WNbMo2 [P2/m] | GGA-PBE | density of states within about 0.2 eV of the Fermi level 0.469 states/eV per atom | mean Fermi velocity 7.329 10⁵ m/s
rock-salt PbSe [Fm-3m] | GGA-PBEsol | volume 28 Å³ per atom; vs measured: volume = 28.71 Å³/atom (diffraction)
SiRuGe [No. 129] | r²SCAN | density of states within about 0.2 eV of the Fermi level 0.273 states/eV per atom | shear modulus (Hill average) 89.88 GPa | Young's modulus (Hill average) 228.1 GPa | elastic constant C11 263.2 GPa | elastic constant C12 127.6 GPa | elastic constant C13 85.05 GPa
zinc-blende InP [No. 216], under 4 GPa | GGA-PBEsol | volume 24 Å³ per atom; vs measured: InP (F-43m) at ambient pressure: volume = 25.41 Å³/atom (diffraction)
LuCu$_{2}$Si$_{2}$ [No. 139], in the CaCu$_{2}$Si$_{2}$ lattice | rev-vdW-DF2 | density of states within about 0.2 eV of the Fermi level 0.245 states/eV per atom
alpha-Sc | GGA-PBEsol | density of states within about 0.2 eV of the Fermi level 1.916 states/eV per atom | mean Fermi velocity 2.446 10⁵ m/s | shear modulus (Hill average) 34.44 GPa | Young's modulus (Hill average) 86.10 GPa | elastic constant C11 107.1 GPa | elastic constant C12 38.97 GPa; vs measured: shear modulus = 29.4 GPa (α, hcp, 300 K), Young's modulus = 75.2 GPa (α, hcp, 300 K), C11 = 98.1 GPa (α, close-packed hexagonal, single crystal, 300 K), C12 = 39.7 GPa (hcp, 300 K)
B2NP [P-4m2], -0.5% biaxial strain in the (001) plane | LDA | hole mass (harmonic mean over directions) 0.310 m_e
SnPb$_{3}$O$_{8}$ [No. 71] | AM05 (remark: doubtful: it includes the strain energy of another functional's geometry) | energy of mixing from PbO2 and SnO2 in the P42/mnm structure 10.84 meV/atom